Computed values

Q: What does GGA-PBEsol give for B1 ScN?
A: The volume is 11 Å3/atom.
In the lab, it shows a volume of 10.94 Å³/atom (diffraction).